Simulation summary

compound & symmetry & system & observed & functional & computed band-gap energy [eV] \\
\hline
PbZn3Te2Se2 & No. 35 & - & - & DD-r²SCANH & 1.56 \\
Li3Ag3In2Al4Se12 & No. 82 & - & - & r2SCAN & 2.03 \\
SnPbGe3Si3 & Pm & +1.6% biaxial strain in the (001) plane & - & WC & 0.00 \\
BaCu4P2 & No. 166 & - & - & optB88-vdW & 0.00 \\
BaMgZrSe4 & No. 125 & +0.8% (001) biaxial strain & - & DSH & 4.13 \\
In2Ga2AlSb5 & No. 119 & - & - & sX-LDA & 0.33 \\
Zr6PdSb & No. 200 & - & - & rSCAN & 0.00 \\
Sr4N2ClI & R-3m & on the lattice of Ca4N2ClI & - & HSE06 & 2.52 \\
Al4P3As & Pmm2 & - & - & HSE06 & 2.04 \\
LiTlO & R-3m & - & - & r²SCAN+D3(BJ) & 1.87 \\
Sr2AgZn & No. 38 & - & - & MN15-L & 0.00 \\
SrCl2 & P42/mnm & - & SrCl2 (Fm-3m): band gap = 7.5 eV (Cl K and L2) & LDA & 4.85 \\